Calculated properties

Sr2ZrTiO6(1 0 0) surface [I4/m], 5.7 Å film | GGA-PBE | electron affinity: 1.83 eV
Ba3Cd2Sb4(0 1 0) surface [C2/m], 9.9 Å film | HSE03 | electron affinity: 3.33 eV
H4CdZnO4 [P2/m], two-dimensional (2D) nanosheet, 1 layer | rev-vdW-DF2 | electron affinity: 2.28 eV
In2Ga2AlAs5(1 0 0) surface [Imm2], 6.2 Å film | GGA-PBEsol | electron affinity: 4.87 eV
ZnO(10-10) surface, 5.6 Å film | PW91 | electron affinity: 4.52 eV [experiment: electron affinity 4.6 eV ((10-10) face)]
KF, slab cut parallel to the (110) plane, about 11 Å thick, with Ag for the outermost K | GGA-PBEsol | electron affinity: 4.39 eV
Ga6Se3Te2S, two-dimensional (2D) nanosheet | PBE+D3(BJ) (remark: doubtful) | electron affinity: 3.78 eV
Hf3ZrS8 [P2/m], sheet, 2 layers | DFT-LDA | electron affinity: 5.56 eV
wurtzite AlN [P63mc], (10-10) surface, 10.8 Å film | r2SCAN+D3(BJ) | electron affinity: 2.64 eV [experiment: AlN (wurtzite, P63mc): electron affinity 1.9 eV (298 K)]
MgAu2TiGe2(11-20) surface [R3m], 4.3 Å film | GGA-PBE | electron affinity: 4.16 eV
WMoO6 [Pm], two-dimensional (2D) nanosheet, 2 layers | vdW-DF-C09 (remark: doubtful) | electron affinity: 6.99 eV
NaSnN(11-20) surface [P63mc], 8.3 Å film | r2SCAN+D3(BJ) | electron affinity: 2.81 eV